Calculated properties

compound, symmetry, system, lab value, functional, result
CuBe3, "P-4m2, no. 115", (101) facet, -, DFT-r2SCAN, surface energy 2.34 J/m²
FeCo4ZnSi2, P4/mmm, -, -, DFT-r2SCAN, mass per unit volume 7.92 g/cm^3; energy relative to competing phases 18 meV atom⁻¹; cohesive energy 4.62 eV/atom; density of states at the Fermi energy 0.26 per eV per atom
cadmium(II) hydroxide, "Cm, no. 8", -, Cd(OH)2 (P-3m1): formation enthalpy = -561.1 kJ/mol (at 298 K), DFT-r2SCAN, formation energy from the elements -1.16 eV/atom
Zn3WO6, R3, -, -, DFT-HSE06, computed direct band gap 4.15 eV; bandgap calculated with spin–orbit coupling (SOC) 4.04 eV
NiPd3Cu2In2, "Fmmm, no. 69", "(100) facet, NSP calculation", -, DFT-r2SCAN, surface energy 1.51 J/m²
NdMo2Fe10, "Immm, no. 71", -, "NdMo2Fe10 (ThMn12 type, I4/mmm): density = 8.3607 g/cm³ (theoretical density from lattice constants)", DFT-r2SCAN, mass per unit volume 8.21 g/cm^3; energy relative to competing phases 98 meV atom⁻¹; density of states at the Fermi energy 0.68 per eV per atom
Ca2Sc2O5, Pnma, -, -, DFT-HSE06, computed energy band gap 5.34 eV
ScTa2AlB4, "P6_3/mmc, no. 194", (0001) facet, -, DFT-r2SCAN, surface energy 2.67 J/m²